Simulation summary

Experiment gives Cd1 Ge2 O1 S6 Sr2 (P-421m) a band gap of 3.13 eV (powder, 295 K, diffuse reflectance). We ran DD-PBE0 on Cd1 Ge2 O1 S6 Sr2 (space group P-421m) and found that its calculated band gap is 4.14 eV.

When the (11-20) surface of InGa4N2As3 (space group R3m) (7.4 Å film) is calculated with N12 (remark: doubtful: it includes the strain energy of another functional's geometry), the surface energy is -0.16 J/m².

When Zr3Co2Cu (space group P4/mmm) is calculated with MACE-MPA-0 (machine-learned potential), the lowest optical phonon at the zone centre (negative if imaginary) is 46.35 cm⁻¹.

When a sheet of Sc2S2BrI (space group Pmm2) (1 layer) is calculated with r²SCAN+D3(BJ) (remark: doubtful), the electron affinity is 4.33 eV.